cubic perovskite potassium cadmium trifluoride by PBE -> longitudinal sound speed in the polycrystalline material 4.625 km s⁻¹, transverse wave speed c_T in a polycrystalline solid 2.314 km s⁻¹, θ_D from the mean sound velocity 296.0 K
TaFe2 [P63/mmc] by PBE -> density of states within about 0.4 eV of the Fermi energy 1.289 states/eV per atom, spin polarisation in the vicinity of the Fermi level -10.22 %, maximum atom-resolved spin moment 1.363 Bohr magnetons
ordered GaAs0.25Sb0.75 [Amm2] by r2SCAN -> crystal density 5.462 g cm⁻³, ⟨d_NN⟩ 2.562 Å, cell length a 4.262 Å, b-axis length 8.523 Å, c lattice constant 12.04 Å, average distance from the Ga site to its 4 nearest neighbors 2.610 Å
BaHgGeSe4 [Ama2], shear strain of +5.4% between the [001] and [010] directions by LAK -> electron band mass 0.48 mₑ
Ga6NP5 [C222] by SevenNet-0 (machine-learned potential) (remark: without LO-TO splitting) -> highest optical phonon frequency at Γ 341 cm-1
Sb2GaP3 [Imm2], in the In2GaP3 lattice by RPBE+D3 -> density of states within about 0.2 eV of the Fermi energy 0.518 states/eV per atom
Pb2SnHf3O9 [P-3m1] by r2SCAN -> mean atomic volume 14.1 Å³ per atom
ordered GaP0.25As0.75 [R3m], uniaxial strain ∥ [0001]: -1.5% by PBE -> ⟨ε_⊥⟩ 0.269 %
Ta2NbSbO10 [Amm2] by PBE -> mean atomic volume 17.5 Å³ per atom
InGaSeTe [P-6m2], at 1 GPa by PBE+D3(BJ) -> lowest zone-centre optic mode frequency (negative when imaginary) 22.37 cm-1
tetragonal calcium titanium trioxide, biaxially strained by -2.4% in the (001) plane by SevenNet-l3i5 (machine-learned potential) -> mean atomic volume 11.1 Å³ per atom [expt.: unstrained CaTiO3 (I4/mcm): volume 11.76 Å³/atom (298 K, diffraction)]
InGaPSb [Pmm2] by PBE -> bulk elastic modulus 50 GPa
ScAlIn2N4 [P2/m], -1% biaxial strain in the (001) plane by PBE -> mean atomic volume 11.4 Å³ per atom
spinel zinc thiochromite, uniaxial strain ∥ [001]: -0.5% by PBE0 -> maximum atom-resolved spin moment 2.834 Bohr magnetons
YSc2GaN4 [R-3m], R-3m chemical order, 20% hetero-pairs by SCAN (remark: doubtful: it includes the strain energy of another functional's geometry) -> energy measured from that of the R3m ordering with an unlike-pair fraction of 20% 0.249 meV/atom
Rb2GeS3 [C2/m] by HSE06@PBE -> calculated bandgap 3.31 eV